Crystal & Space group & Case & Theory & Remark & Result & expt. \\
\hline
rhombohedral NiLi & R-3m, rhombohedral & at the lattice parameters of MgNi & PBEsol+SOC & doubtful: the average over energy may be far from the value at the Fermi level itself, and can even change the other way & near-Fermi-level density of states (DOS, window half-width ≈ 0.2 eV) 1.118 states/eV per atom & - \\
tetragonal ZnAuCuGeS4 & I-4, tetragonal & - & PBEsol+D3(BJ) & doubtful: it includes the strain energy of another functional's geometry & ΔHf -0.41 eV atom⁻¹ & - \\
AuCu4 & I4/mmm & - & HSE06 & - & near-Fermi-level density of states (DOS, window half-width ≈ 0.2 eV) 0.248 states/eV per atom & - \\
trigonal Zn2Pt2Si & P-3m1, trigonal & - & r²SCAN & - & ρλ along the c-axis 14.85 10⁻¹⁶ Ω m² & - \\
tetragonal GaAu2Y3 & P4/mmm, tetragonal & +0.75% strain applied along the [100] axis & PBEsol & - & near-Fermi-level density of states (DOS, window half-width ≈ 0.2 eV) 0.589 states/eV per atom; elastic strain energy 0.421 meV/atom; uniaxial stress (tension positive) 0.544 GPa & - \\
trigonal Ti2S & P-3m1, trigonal & - & r2SCAN-L & - & mean atomic volume 16.2 Å3/atom & Ti2S (Pnnm): volume 14.72 Å³/atom (diffraction) \\
MgGe2Zn2O5 & R3m & - & SevenNet-l3i5 (machine-learned potential) & - & mean atomic volume 14.0 Å3/atom & - \\
tetragonal Rh2WMg & P4/mmm, tetragonal & - & WC & - & C13 128.3 GPa; C33 223.6 GPa; C44 126.5 GPa; Poisson's ratio from the Hill-averaged bulk and shear moduli 0.261; polycrystalline longitudinal sound velocity 5.187 km/s; isotropic aggregate VS 2.951 km/s & - \\
monoclinic GaBAl4N6 & Cm, monoclinic & - & PBEsol & - & relative permittivity εr (electronic contribution, averaged over directions) 5.011; zero-frequency electronic refractive index (directional average) 2.239 & - \\
orthorhombic Cr5Te & Cmmm, orthorhombic & at a pressure of 8 GPa & PBEsol & without LO-TO splitting & highest Γ-point phonon frequency 345 cm⁻¹ & - \\
trigonal InHgCsBr6 & P312, trigonal & - & MS-B86bl & - & mean atomic volume 43.4 Å3/atom & - \\
cubic CuSi2 & Fm-3m, cubic & - & SCAN & - & mean atomic volume 14.7 Å3/atom & - \\